Computed values

PBEsol0 predicts that S$_{Br}$ in Ba$_2$HgO$_2$Br$_2$ in C2/m (substitution level 1/8) (remark: doubtful) has a theoretical widest band gap in the vicinity of the Fermi level of 2.546 eV.
DSH+SOC predicts that a neutral Se-on-S antisite (site 4 of 4) in Hf2SnS4Se2 in P3m1 (36-atom cell) has a theoretical widest band gap in the vicinity of the Fermi level of 1.279 eV and a theoretical gap between the highest occupied and lowest unoccupied levels of 1.279 eV.
In experiments on undoped HfS2 (1T octahedral layered, P-3m1), the band gap is 1.96 eV. HSE predicts that Pd$_{Hf}$ in CdI2-type HfS$_2$ (substitution level 1/9) has a theoretical widest band gap in the vicinity of the Fermi level of 1.519 eV and a theoretical gap between the highest occupied and lowest unoccupied levels of 1.519 eV.
Measurements on undoped GaSe (layered hexagonal, P-6m2) find a band gap of 2.12 eV (77 K). LDA predicts that Pt$_{Se}$ (site 2 of 2) in ε-GaSe (Pt doping level: 6.25%) has a theoretical widest band gap in the vicinity of the Fermi level of 0.651 eV and a theoretical gap between the highest occupied and lowest unoccupied levels of 0.651 eV.
evGW@r2SCAN gives K$_3$V$_5$O$_{14}$ in P31m a theoretical widest band gap in the vicinity of the Fermi level of 4.842 eV and a theoretical gap between the highest occupied and lowest unoccupied levels of 4.842 eV.
CAM-B3LYP gives I$_{Br}$ (site 1 of 3) in K$_2$CuBr$_3$ in Pnma (substitution level 1/24) a theoretical widest band gap in the vicinity of the Fermi level of 6.685 eV and a theoretical gap between the highest occupied and lowest unoccupied levels of 6.685 eV.
N12-SX gives S$_{O}$ (3-fold site) in RbLiZnO$_2$ in C2/m (S doping level: 8.33%) a theoretical widest band gap in the vicinity of the Fermi level of 3.787 eV and a theoretical gap between the highest occupied and lowest unoccupied levels of 3.787 eV.
HSE gives Sb$_{Te}$ (6-fold site) in BaYCuTe$_3$ in Cmcm (substitution level 1/18) a theoretical widest band gap in the vicinity of the Fermi level of 1.005 eV and a theoretical gap between the highest occupied and lowest unoccupied levels of 0.000 eV.
HSE gives neutral V$_{Fr}$ in FrK$_2$NbO$_4$ in I$\bar{4}$2m (cell size N$_{atoms}$ = 32) a theoretical widest band gap in the vicinity of the Fermi level of 4.952 eV, a theoretical gap between the highest occupied and lowest unoccupied levels of 0.000 eV, a total spin moment per cell of 1 μB and a largest on-site spin moment of 0.115 μB.
In the lab, undoped Cu2ZnSiSe4 (wurtz-stannite, Pmn21) shows a band gap of 2.2 eV (indirect, E parallel to c, extrapolated to 0 K). HSE predicts that Ga substituting for Si in Cu2ZnSiSe4 in Pmn21 (1 in 4) has a theoretical widest band gap in the vicinity of the Fermi level of 1.614 eV and a theoretical gap between the highest occupied and lowest unoccupied levels of 0.000 eV.
HSEsol predicts that a neutral Se vacancy (next to 2 Mg, 3 Pb and 1 Sn) in MgPb2SnSe4 in P-1 (32-atom cell) has a theoretical widest band gap in the vicinity of the Fermi level of 0.812 eV and a theoretical gap between the highest occupied and lowest unoccupied levels of 0.812 eV.
When SrTiO3 (I4/mcm) is measured, the band gap is 3.25 eV (perovskite, single crystal, 8 K, time-gated photoluminescence). HISS gives tetragonal SrTiO$_3$ a theoretical widest band gap in the vicinity of the Fermi level of 4.101 eV and a theoretical gap between the highest occupied and lowest unoccupied levels of 4.101 eV.
When undoped BaMoO4 (scheelite, I41/a) is measured, the optical gap is 4.3 eV (powder, solid-state synthesis at 900 C, crystallite size 154 nm, UV-Vis absorption). HSE predicts that Cd substituting for Mo in scheelite-type BaMoO4 in I41/a (1 in 4) has a theoretical widest band gap in the vicinity of the Fermi level of 2.951 eV, a theoretical gap between the highest occupied and lowest unoccupied levels of 2.951 eV, a total spin moment per cell of 4 μB and a largest on-site spin moment of 0.884 μB.
In the lab, Ca3WO6 (P21/c) shows a band gap of 3.6 eV (powder, diffuse reflectance). HSE predicts that Ca3WO6 in R-3 has a theoretical widest band gap in the vicinity of the Fermi level of 4.955 eV and a theoretical gap between the highest occupied and lowest unoccupied levels of 4.955 eV.
HSE gives As$_{O}$ (2-fold site) in MgV$_2$O$_6$ in C2/m (substitution level 1/36) (remark: doubtful: this method may have relaxed the cell to another structure than the given one) a theoretical widest band gap in the vicinity of the Fermi level of 1.502 eV and a theoretical gap between the highest occupied and lowest unoccupied levels of 1.502 eV.
When undoped InPO4 (Cmcm) is measured, the band gap is 3.8 eV. r²SCAN predicts that Si substituting for In in CrVO4-type InPO4 in Cmcm (1 in 6) has a theoretical widest band gap in the vicinity of the Fermi level of 3.105 eV and a theoretical gap between the highest occupied and lowest unoccupied levels of 0.000 eV.
HSE gives Br$_{I}$ in a sheet of NbO$_2$I (Br doping level: 25%) a theoretical widest band gap in the vicinity of the Fermi level of 1.920 eV and a theoretical gap between the highest occupied and lowest unoccupied levels of 1.920 eV.
HSEsol gives Ge substituting for Si in Mg2SnSiN4 in I-42m (1 in 5) a theoretical widest band gap in the vicinity of the Fermi level of 2.585 eV and a theoretical gap between the highest occupied and lowest unoccupied levels of 2.585 eV.
As measured, YTaO4 (C2/c) has a band gap of 5.0 eV (transmittance). HISS predicts that M-YTaO$_4$ in C2/c has a theoretical widest band gap in the vicinity of the Fermi level of 6.580 eV and a theoretical gap between the highest occupied and lowest unoccupied levels of 6.580 eV.
HSE gives CsVP$_2$S$_7$ in C2 a theoretical widest band gap in the vicinity of the Fermi level of 2.360 eV, a theoretical gap between the highest occupied and lowest unoccupied levels of 2.360 eV and a largest on-site spin moment of 1.843 μB.
HSE gives neutral Hf$_{Ti}$ (site 2 of 2) in HfTi$_2$GeO$_8$ in Pm (cell size N$_{atoms}$ = 24) a theoretical widest band gap in the vicinity of the Fermi level of 4.889 eV and a theoretical gap between the highest occupied and lowest unoccupied levels of 4.889 eV.
DD-r2SCANH gives Ta$_{Nb}$ in Na$_2$TlNbO$_4$ in I$\bar{4}$2m (substitution level 1/4) a theoretical widest band gap in the vicinity of the Fermi level of 5.564 eV and a theoretical gap between the highest occupied and lowest unoccupied levels of 5.564 eV.
HSE gives AgZn2GaSe4 in Pm a theoretical widest band gap in the vicinity of the Fermi level of 0.546 eV and a theoretical gap between the highest occupied and lowest unoccupied levels of 0.546 eV.
HSE predicts that BaN$_6$ in P2$_1$/m has a theoretical widest band gap in the vicinity of the Fermi level of 5.091 eV and a theoretical gap between the highest occupied and lowest unoccupied levels of 5.091 eV.